Calculated properties

Formula	Symmetry	Case	Functional	Remark	Result	experiment
Hf2TiCN2	P-3m1	-	GGA-PBEsol	-	formation energy -1.64 eV per atom	-
PbSnCdSe3	I4mm	-	PET-MAD-S 1.6 (machine-learned potential)	-	volume 27.0 Å³ per atom	-
ordered In0.8Al0.2N	R3m	-	GGA-PBEsol	-	volume 14.5 Å³ per atom	-
ordered AlSe0.75S0.25	P3m1	+1.5% biaxial strain in the (0001) plane	r²SCAN	-	mean electron effective mass 0.73 electron masses	-
Sr2TiSnO6	I4/m	-	HSE03	-	calculated band gap 4.17 eV	-
Co2Mo	Fd-3m	-	GGA-PBE	-	density 9.786 g/cm³; mean distance to the nearest neighbour 2.476 Å; lattice constant a 6.621 Å; mean distance from the Mo site to its 16 nearest neighbours 2.775 Å	-
2H-CuGaO2	P63/mmc	-	RPBE	-	mean electron effective mass 0.46 electron masses	-
AlInPAs	P3m1	+4.5% uniaxial strain along [11-20]	PET-MAD-S 1.6 (machine-learned potential)	-	lowest optical phonon at the zone centre (negative if imaginary) 74.56 cm⁻¹	-
VTe4	C2/c	-	r2SCAN+D3(BJ)	-	density of states within about 0.4 eV of the Fermi level 0.427 states/eV per atom	-
AlGaO3	R-3	-	GGA-PBEsol	-	volume 9.1 Å³ per atom	-
Ni6Pd3Fe2Mn	Pm	-0.75% uniaxial strain along [001]	GGA-PBEsol	-	longest distance from Pd to its first shell of neighbours 2.667 Å; mean transverse strain 0.253 %	-
AlIn3N4	Cm	-	PET-OMat-S (machine-learned potential)	-	formation energy -0.28 eV per atom	-
CuCoLa2Sb4	P-4m2	-1.5% biaxial strain in the (001) plane	GGA-PBEsol	-	density of states within about 0.2 eV of the Fermi level 0.717 states/eV per atom; spin polarisation near the Fermi level -31.10 %; energy relative to the unstrained cell 3.804 meV/atom; mean in-plane stress, positive in tension -1.598 GPa	-
AgLiCl2	R-3m	-	r²SCAN	-	volume 19.2 Å³ per atom	-
SnHfS4	Cmmm	-2% biaxial strain in the (001) plane	GGA-PBE	-	volume 22.8 Å³ per atom	-
RuMoN2	P-3m1	-	MACE-MPA-0 (machine-learned potential)	-	bulk modulus 300 GPa	-
Ni3La7	P6_3mc	+1% biaxial strain in the (10-10) plane	GGA-PBE	-	volume 29.0 Å³ per atom	unstrained Ni3La7 (P63mc): volume = 28.83 Å³/atom (diffraction)
IrRu	Pm-3m	-	LDA	-	density of states within about 0.2 eV of the Fermi level 2.171 states/eV per atom; mean Fermi velocity 2.938 10⁵ m/s; largest spin moment on one atom 0.000 μB	-
Sn2ZnCdO6	R3	-0.8% biaxial strain in the (0001) plane	GGA-PBE	-	strain normal to the (0001) plane 0.745 %	-
HgPbSe2	R-3m	-	LAK	-	volume 28.4 Å³ per atom	-
Ga2AlBAs4	Pm	-0.75% uniaxial strain along [100]	PBEsol0	-	calculated band gap 1.84 eV	-
HgCdMgSe3	P3m1	-	r2SCAN+rVV10	-	elastic constant C33 80.40 GPa; elastic constant C44 12.47 GPa; Poisson's ratio (Hill average) 0.373; longitudinal speed of sound in a polycrystal 3.544 km/s; transverse speed of sound in a polycrystal 1.595 km/s; elastic Debye temperature 176.6 K	-
Pb6SSe2Te3	C2/m	+3.6% biaxial strain in the (001) plane, other dimensions held	LDA	doubtful	hole mass (harmonic mean over directions) 0.123 m_e	-
AlInAsSb	Pmm2	-	PBE+D4	-	volume 28.7 Å³ per atom	-